1. Al2Te2Se (Imm2, no. 44): HSE06 hybrid DFT calculated minimum vertical gap between the valence and conduction bands 2.79 eV, bandgap calculated with spin–orbit coupling (SOC) 2.70 eV
2. Li4Cr2Ti3V3O16 (Cm): r2SCAN+U calculated minimum vertical gap between the valence and conduction bands 0.82 eV
3. Ir2CaP2 (P3221, no. 154): HSE06 hybrid DFT calculated minimum vertical gap between the valence and conduction bands 0.72 eV, bandgap calculated with spin–orbit coupling (SOC) 0.57 eV
4. Cd2BaP2 (P-3m1, no. 164): HSE06 hybrid DFT calculated minimum vertical gap between the valence and conduction bands 1.48 eV, bandgap calculated with spin–orbit coupling (SOC) 1.45 eV [experiment: band gap = 1.46 eV (powder, photoluminescence)]
5. LuGaB2O6 (R-3, no. 148): HSE06 hybrid DFT calculated minimum vertical gap between the valence and conduction bands 7.12 eV
6. Al2Rb2Sb3 (Pbca, no. 61): r2SCAN+rVV10 calculated minimum vertical gap between the valence and conduction bands 0.72 eV
7. Mg5CaP4 (P-3m1, no. 164): HSE06 hybrid DFT calculated minimum vertical gap between the valence and conduction bands 2.79 eV, mass density 2.32 g/cm^3, energy relative to competing phases 18 meV/atom
8. CaPrAlO4 (I4mm): HSE06 hybrid DFT (remark: 4f levels left out) calculated minimum vertical gap between the valence and conduction bands 5.06 eV, bandgap calculated with spin–orbit coupling (SOC) 4.50 eV
9. carlinite (Tl2S): r2SCAN+rVV10 calculated minimum vertical gap between the valence and conduction bands 1.29 eV [experiment: band gap = 1.12 eV (anti-CdI2-type superstructure, optical absorption)]
10. Bi2O2Se (I4/mmm, no. 139): HSE06 hybrid DFT calculated minimum vertical gap between the valence and conduction bands 2.20 eV, bandgap calculated with spin–orbit coupling (SOC) 0.86 eV
11. CdTe: r2SCAN+rVV10 calculated minimum vertical gap between the valence and conduction bands 1.15 eV [experiment: band gap = 1.56 eV (0 K)]
12. Cu2HgGeTe3S (Cm): HSE06 hybrid DFT calculated minimum vertical gap between the valence and conduction bands 0.49 eV, bandgap calculated with spin–orbit coupling (SOC) 0.25 eV
13. KSbP2S6 (P21): HSE06 hybrid DFT calculated minimum vertical gap between the valence and conduction bands 3.17 eV, bandgap calculated with spin–orbit coupling (SOC) 3.09 eV [experiment: band gap = 2.9 eV (powder, 295 K, UV-vis diffuse reflectance)]
14. VNa2O3 (C2/m, no. 12): HSE06 hybrid DFT calculated minimum vertical gap between the valence and conduction bands 3.03 eV
15. BiHgO2Cl (P21/m): HSE06 hybrid DFT calculated minimum vertical gap between the valence and conduction bands 3.27 eV
16. trigonal BiPO4: HSE06 hybrid DFT calculated minimum vertical gap between the valence and conduction bands 5.90 eV
17. stillwellite-type LaGeBO5 (P31, no. 144): HSE06 hybrid DFT calculated minimum vertical gap between the valence and conduction bands 6.10 eV, bandgap calculated with spin–orbit coupling (SOC) 6.09 eV
18. CuAu-ordered GaInSb2: HSE06 hybrid DFT calculated minimum vertical gap between the valence and conduction bands 0.39 eV, bandgap calculated with spin–orbit coupling (SOC) 0.13 eV [experiment: Ga0.5In0.5Sb (alloy, F-43m): band gap = 0.34 eV, band gap = 0.43 eV]
19. K3In2Te4 (P1): HSE06 hybrid DFT calculated minimum vertical gap between the valence and conduction bands 1.90 eV, bandgap calculated with spin–orbit coupling (SOC) 1.69 eV
20. CoRb3F6 (Fm-3m, no. 225): HSE06 hybrid DFT calculated minimum vertical gap between the valence and conduction bands 5.57 eV
21. orthorhombic As2O5: HSE06 hybrid DFT calculated minimum vertical gap between the valence and conduction bands 3.76 eV
22. V2PdO6 (C2/c, no. 15): HSE06 hybrid DFT calculated minimum vertical gap between the valence and conduction bands 1.95 eV, bandgap calculated with spin–orbit coupling (SOC) 1.94 eV
23. Cu2SrGeSe4 (Ama2, no. 40): HSEsol calculated minimum vertical gap between the valence and conduction bands 1.92 eV, bandgap calculated with spin–orbit coupling (SOC) 1.80 eV, mass density 5.40 g/cm^3, energy relative to competing phases -13 meV/atom [experiment: density = 5.279 g/cm³ (orthorhombic, single crystal, from X-ray cell)]
24. LaKS2 (R-3m, no. 166): HSE06 hybrid DFT calculated minimum vertical gap between the valence and conduction bands 3.83 eV, bandgap calculated with spin–orbit coupling (SOC) 3.48 eV, mass density 3.45 g/cm^3, energy relative to competing phases -129 meV/atom [experiment: LaKS2 (R-3m): band gap = 3.82 eV (doped, band edge in photoluminescence excitation)]